At the PET-OMAD-S (machine-learned potential) level, wurtzite gallium mononitride (uniaxial strain ε = +1.2% along [1-100]) (remark: without LO-TO splitting) shows a highest zone-center phonon of 672 cm⁻¹. Measurements on unstrained GaN (P63mc) find a highest zone-centre phonon of 692 cm⁻¹ (300 K, inelastic x-ray scattering).
According to PBEsol, Rb2GeSe3 in C2/m (+3% biaxial strain in the (001) plane) (remark: doubtful) has a hole mass (harmonic mean over directions) of 1.817 m_e.
According to revPBE, Pb2ZrTiO6 in Pmm2 (remark: doubtful) has an electron effective mass of 1.07 electron masses.
At the LDA level, half-Heusler NiFeSb (remark: not the ground state) shows a density of states within about 0.2 eV of the Fermi level of 1.788 states/eV per atom, a mean Fermi velocity of 1.772 10⁵ m/s, a spin polarisation near the Fermi level of -78.95 % and a largest spin moment on one atom of 3.038 μB.
According to PBE, Mn3Fe9Co4 in Pmmm (uniaxial strain ε = -1.5% along [001]) has a volume of 11.4 Å³ per atom.
At the PBEsol level, ordered W0.5Mo0.5Ru3 in P-6m2 shows a lattice constant a of 5.439 Å, a lattice constant c of 4.318 Å, a density of 13.30 g/cm³, a mean distance to the nearest neighbour of 2.669 Å, a shortest distance from W to its first shell of neighbours of 2.673 Å and a longest distance from W to its first shell of neighbours of 2.720 Å.
According to PBE, ordered HgS0.5Se0.5 in P3m1 (uniaxial strain ε = +1% along [0001]) has a lattice constant a of 4.321 Å, a lattice constant c of 7.169 Å, a density of 7.338 g/cm³, a mean distance to the nearest neighbour of 2.632 Å, a shortest distance from Hg to its first shell of neighbours of 2.605 Å and a longest distance from Hg to its first shell of neighbours of 2.727 Å.
At the PET-OMat-S (machine-learned potential) level, LaYO3 in Cm (+1% biaxial strain in the (001) plane) shows an energy relative to the unstrained cell of 2.115 meV/atom and a mean in-plane stress, positive in tension of 2.184 GPa.
At the LDA level, In4NAs3 in Pmm2 (+1% biaxial strain parallel to (010)) (remark: doubtful: the average over energy may be far from the value at the Fermi level itself, and can even change the other way) shows a density of states within about 0.2 eV of the Fermi level of 0.052 states/eV per atom.
At the PBEsol level, ordered Ga0.5Al0.5N in P3m1 (+1% biaxial strain parallel to (0001)) shows a lowest optical phonon at the zone centre (negative if imaginary) of 184.2 cm⁻¹, a mean electronic relative permittivity of 5.173, a long-wavelength refractive index (mean over directions) of 2.275 and a birefringence (extraordinary less ordinary index) of 0.029. When Ga0.5Al0.5N (alloy, P63mc) is measured, the electronic permittivity is 4.4 (film, in the basal plane, infrared ellipsometry).
According to LDA, InGaO3 in R3c (at the lattice parameters of BiGaO3) has a mean distance to the nearest neighbour of 2.019 Å and a mean distance from the In site to its 6 nearest neighbours of 2.220 Å.
According to PET-OMat-S (machine-learned potential), ZrCuPb in P6_3/mmc has a shear modulus (Hill average) of 46.66 GPa, a Young's modulus (Hill average) of 120.4 GPa, an elastic constant C11 of 156.5 GPa, an elastic constant C12 of 75.23 GPa, an elastic constant C13 of 69.37 GPa and an elastic constant C33 of 126.2 GPa.